Calculations on Sc3AsS2Se4 (space group Cm) with r2SCAN+D3(BJ) yield a calculated band-gap energy of 1.07 eV.
With r2SCAN+rVV10, we obtain for the magnesium vanadium oxide MgV₂O₅ (space group Cmcm) a calculated band-gap energy of 1.32 eV.
Calculations on InHI (space group Immm) with M05-2X yield a calculated band-gap energy of 3.89 eV.
Measurements on H2CdO2 (P-3m1) find a band gap of 4.45 eV (nanostructure, 40 nm, optical absorption). Calculations on H₂CdO₂ (space group Cm) with revPBE0 yield a calculated band-gap energy of 4.29 eV.
With MN12-SX, we obtain for B₂PAs (space group Pmc2₁) (+2.4% biaxial strain in the (001) plane, other dimensions held) a calculated band-gap energy of 1.33 eV.
Calculations on the rubidium cadmium iridium bromide RbCdIrBr₆ (space group P312) with DFT-HSE06 yield a calculated band-gap energy of 3.41 eV.
With HISS+SOC, we obtain for the tungsten titanium silicide WTiSi (space group Pmmn) a calculated band-gap energy of 0.00 eV.
Calculations on Re4S5Se3 (space group P3m1) (on the lattice of W4S5Se3) with HSE06+D3(BJ) yield a calculated band-gap energy of 0.00 eV.
Calculations on TiPS (space group P4/nmm) (on the lattice of ZrPS) with DFT-HSE06 yield a calculated band-gap energy of 0.00 eV.
With r2SCAN+SOC, we obtain for the Mg-Sc-Ir-Rh compound MgScIrRh (space group F-43m) a calculated band-gap energy of 0.00 eV.
With r2SCAN0, we obtain for Rb2KTcO4 (space group I-4) (at 5 GPa) a calculated band-gap energy of 3.32 eV.
With rVV10, we obtain for ordered Sn₀.₂₅Ge₀.₇₅O (space group P1) (+1.5% biaxial strain in the (001) plane) a calculated band-gap energy of 1.64 eV.